Within DFT (r2SCAN), Al2RhRu (Pm, No. 6) is found to have a volume of 13.2 Å³ per atom.

Within GFN1-xTB (tight binding), IrCo3Si4 (R3) is found to have a volume of 12.4 Å³ per atom.

AlYSc2Sb4 (Pmmm, No. 47) (external pressure of 5 GPa) was studied in MACE-MPA-0 (machine-learned potential), where its volume equals 24.5 Å³ per atom.

Rb3NbSe4 (I-42m) was studied in MACE-MPA-0+D3(BJ) (machine-learned potential), where its volume equals 42.8 Å³ per atom.

spinel zinc gallium oxide (uniaxially strained by +2% along [111]) was studied in MACE-MPA-0 (machine-learned potential), where its volume equals 10.9 Å³ per atom.

gallium(III) antimonide was studied in DFT-PBE, where its volume equals 30.0 Å³ per atom.

Within PBE+U, Mn2InLi3O6 (C2/m, No. 12) is found to have a volume of 10.2 Å³ per atom.

CdCaF4 (R-3m, No. 166) was studied in PET-OMat-S (machine-learned potential), where its volume equals 13.9 Å³ per atom.

Re3Sb2S3 (P-62m) was studied in DFT-PBE, where its volume equals 18.6 Å³ per atom.

Sn2Cu3Ni3 (R3m, No. 160) (external pressure of 6 GPa) was studied in WC, where its volume equals 12.9 Å³ per atom.

Within PET-OMat-S (machine-learned potential), Co2PtMn (P4mm, No. 99) is found to have a volume of 12.7 Å³ per atom.

Ni2Co3Fe2 (I4mm, No. 107) (uniaxially strained by +2.4% along [110]) was studied in MEAM (force field), where its volume equals 11.3 Å³ per atom.

Zr2OsCu (P4/mmm) (-0.8% uniaxial strain along [110]) was studied in DFT-PBE, where its volume equals 17.6 Å³ per atom.

Within BLYP, SnHfCa2O6 (Amm2, No. 38) is found to have a volume of 14.6 Å³ per atom.

Within PBE+D3(BJ), VW3S7Se (P3m1, No. 156) is found to have a volume of 17.4 Å³ per atom.

Within AM05, ordered InP0.75As0.25 (Amm2, No. 38) is found to have a volume of 26.7 Å³ per atom.

Within DFT-PBEsol, Nb2CaBaO6 (P4/mmm, No. 123) (-2% equibiaxial strain in (001)) is found to have a volume of 12.7 Å³ per atom.

Ni2CoPtSi4 (Pm, No. 6) (uniaxially strained by -0.8% along [010]) was studied in DFT-PBEsol, where its volume equals 12.5 Å³ per atom.

In3Sc4N7 (R-3m, No. 166) (R-3m ordering, 14% unlike pairs) was studied in vdW-DF, where its volume equals 12.6 Å³ per atom.

MnSr2TeO6 (C2/m, No. 12) was studied in DFT-PBEsol, where its volume equals 12.8 Å³ per atom.

ordered In0.5Al0.5N (R3m, No. 160) (uniaxially strained by +0.8% along [0001]) was studied in PET-OMAD-S (machine-learned potential), where its volume equals 13.0 Å³ per atom.

MoReS2Te2 (P3m1, No. 156) (+1% equibiaxial strain in (0001)) was studied in PBE+D3(BJ), where its volume equals 20.2 Å³ per atom.

Experimentally, MgH2 (P42/mnm) at ambient pressure has a volume of 10.27 Å³/atom (diffraction). α-MgH2 (P42/mnm) (at 16 GPa) was studied in vdW-DF-C09, where its volume equals 8.2 Å³ per atom.

Measurements on Cd3Au (P63cm) find a volume of 20.38 Å³/atom (diffraction). Within DFT-PBEsol, Cd3Au (Pm-3m, No. 221) is found to have a volume of 19.2 Å³ per atom.